With HSE12, we obtain for the (100) surface of InAl4PSb4 (I-4) (9.6 Å film) an ionization energy of 5.38 eV.

Calculations on an In dopant on a Mg site (site 1 of 3) in MgTe (R3m, rhombohedral) (1 out of 21) with AM05 (remark: doubtful: the moment doesn't fit the electron count, so bands are partly filled on this k-mesh) yield a calculated widest gap near the Fermi level of 1.553 eV and a calculated gap between filled and empty levels of 0.000 eV. Measurements on undoped MgTe (F-43m) find a band gap of 3.67 eV (2 K).